Crystal & Symmetry & Case & Functional & Result & experimental value \\
\hline
tetragonal MgLaSi & I41md, tetragonal & (110) surface, 7.7 Å film & LDA & average nearest-neighbor distance 2.701 angstrom; extent of the slab's atomic coordinates along the surface normal 5.818 angstrom; minimum interatomic distance 2.513 angstrom & - \\
beta-GaCuO2 & - & neutral O vacancy (site 2 of 2), 32-atom cell & HSE06 & computed widest gap in the density of states around E_F 1.779 eV; computed gap between the highest occupied and lowest unoccupied levels 1.779 eV & undoped GaCuO2 (Pna21): band gap 1.47 eV (powder, diffuse reflectance absorption edge) \\
Li2TaNbO6 & R3 & neutral Ta vacancy, 40-atom cell, from the pure elements & PBEsol & energy of formation 16.98 eV & - \\
LaNbO4 & I41/a & (001) surface, 5.9 Å film & PBEsol & VBM depth below vacuum 6.80 eV & - \\
2H-InCuO2 & P63/mmc, hexagonal & (11-20) surface, 6.7 Å film & PBE & electron affinity (EA) 4.46 eV & - \\
monoclinic Ga4In2AsN5 & Cm, monoclinic & - & PBE+D3 & ΔH_f -0.19 eV per atom & - \\
monoclinic CrCuBr4 & P2/m, monoclinic & two-dimensional structure, 1 layer & rVV10 & total magnetic moment per atom 0.50 μB/atom & - \\
trigonal Al2InP2As & P3m1, trigonal & (11-20) surface, 8.0 Å film & PBEsol & electron affinity (EA) 4.23 eV & - \\
hexagonal InPtLa & P-62m, hexagonal & (10-10) surface, 6.7 Å film & r²SCAN+SOC & density of electronic states g(E) within roughly 0.2 eV on either side of the Fermi level 0.778 states/eV per atom & - \\
SnSb2Te4 & - & Bi incorporated on the Sb sublattice in a sheet, 1 in 8 & HSE06@PBE & electron affinity (EA) 4.13 eV & - \\
rhombohedral RuAl & R-3m, rhombohedral & - & PBE & V/N 13.5 Å^3/atom & RuAl (Pm-3m): volume 13.39 Å³/atom (diffraction) \\
2H-WS2 & P63/mmc & Br substituting for S, under +2.4% of biaxial strain in the (0001) plane, 6.25% Br & PBE+D3(BJ) & unit-cell edge length a 3.229 angstrom; lattice parameter c 12.12 angstrom; mean dopant–neighbour distance over the 3 closest atoms 2.654 angstrom; volumetric strain based on volume per atom 0.762 % & - \\